Formula & Space group & Case & measured & Theory & Result \\
\hline
Sn$_{2}$Ni$_{21}$B$_{20}$ & No. 139 & - & - & r2SCAN & K$_{0}$ 249 GPa \\
Pd$_{3}$AgS$_{4}$ & No. 65 & (021) facet, slab: large & - & r2SCAN & E$_{ads}$ of OH (r2SCAN) 0.47 eV; E$_{ads}$ of OOH (r2SCAN) 3.81 eV; adsorption energy of OH relative to that of OOH at the r²SCAN level -3.34 eV \\
LiMg6InTe8 & Imm2 & - & - & r2SCAN+rVV10 & ΔH$_{f}$ -0.9 eV per atom \\
Hf$_{2}$CS$_{2}$ & No. 164 & - & - & r2SCAN+rVV10 & interlayer slip barrier per unit area 3.82 meV/Å^2; interlayer slip barrier (harder-to-shear interface if there are two) 3.82 meV/Å^2 \\
Cu$_{2}$Pt$_{6}$Ta & No. 162 & (0001) facet, slab: large & - & RPBE & E$_{ad}$ of O using RPBE 2.26 eV; OH adsorption energy (RPBE) 1.12 eV; relative adsorption energy E$_{ad}$(O) − E$_{ad}$(OH) at the RPBE level 1.15 eV \\
MnCaSi & No. 129 & - & - & r2SCAN+rVV10 & K$_{0}$ 60 GPa \\
PrFrF$_{4}$ & No. 62 & - & - & r2SCAN+rVV10 & ΔH$_{f}$ -3.9 eV per atom \\
Nb3Pd2Pt6Au & C2/m & (001) surface, slab: large & - & BEEF-vdW, on RPBE's structures & adsorption energy ΔE_H calculated with the BEEF-vdW functional -0.04 eV; OH adsorption energy (BEEF-vdW) 0.85 eV; hydrogen adsorption energy minus OH adsorption energy calculated with the BEEF-vdW functional -0.88 eV \\
hcp cadmium & - & no spin & Cd (P63/mmc): volume = 21.59 Å³/atom (diffraction) & r2SCAN & mean atomic volume 22 Å3/atom \\
Al$_{2}$MgTe$_{4}$ & No. 166 & - & - & optB88-vdW & mean atomic volume 32 Å3/atom \\
TaNi4Be & R3m & - & - & r2SCAN & ΔH$_{f}$ -0.3 eV per atom \\
GaBe$_{2}$PN$_{4}$ & No. 31 & - & - & HSE06 & smallest vertical energy difference, up to 5 eV, between the electron band and the next band near the conduction band edge in HSE06 0.64 eV \\
BeLaBaO$_{3}$F & No. 187 & - & - & r2SCAN+rVV10 & density 5.20 g/cm^3; decomposition energy ΔE$_{d}$ (compound minus competing phases) 299 meV atom⁻¹; cohesive energy (E$_{coh}$) 6.08 eV per atom \\
Al$_{3}$CrMoSi & No. 7 & - & - & r2SCAN & mean atomic volume 14 Å3/atom \\
9R-silicon carbide & - & - & SiC (3C, F-43m): smallest direct gap = 6.0 eV (298 K); SiC (α (2H), P63mc): density = 3.18 g/cm³ (single crystal, whiskers) & HSE06+D3 & computed minimum direct band gap 4.47 eV; density 3.31 g/cm^3; decomposition energy ΔE$_{d}$ (compound minus competing phases) -352 meV atom⁻¹ \\
Ni$_{2}$ZrHf & No. 26 & - & - & r2SCAN & root-mean-square band velocity at E$_{F}$ 3.34 10⁵ m/s; plasma frequency along the a axis 2.83 eV; plasma frequency along the b axis 3.54 eV; plasma frequency ω$_{p}$ along c 3.18 eV \\
CaAl2O4 & P21/c & - & - & r2SCAN+U, at the ground state's structure & estimated depth of the Ce³⁺ 5d level below the conduction band edge 0.67 eV \\
Ti$_{12}$Si$_{17}$As$_{7}$ & No. 38 & - & - & r2SCAN & magnetization M 0.0 μB/atom \\
TaMgCa$_{2}$O$_{5}$F & No. 7 & - & - & HSE06 & computed minimum direct band gap 6.31 eV \\
Al$_{17}$Li$_{17}$As$_{4}$Se$_{8}$S$_{20}$ & No. 111 & - & - & r2SCAN & ΔH$_{f}$ -1.3 eV per atom \\
zinc-blende GaP & F-43m & (110) surface & electron affinity = 3.74 eV ((110) face, photoemission ionisation energy less the band gap), ionisation energy = 6.01 eV ((110) face) & r2SCAN+rVV10 & electron affinity χ from a semilocal functional 3.74 eV; ionization energy (IE) calculated with a semilocal XC functional 5.52 eV \\
SnRh$_{2}$As & No. 11 & - & - & r2SCAN+rVV10 & magnetization M 0.0 μB/atom \\
B$_{6}$AsP$_{5}$ & No. 21 & (041) facet & - & r2SCAN & surface energy 2.1 J m⁻² \\
K2Ni4CuSn3 & I4/mmm & - & - & r2SCAN+rVV10 & density 5.35 g/cm^3; decomposition energy ΔE$_{d}$ (compound minus competing phases) 116 meV atom⁻¹; cohesive energy (E$_{coh}$) 3.70 eV per atom; DOS(E$_{F}$) 0.43 per eV per atom \\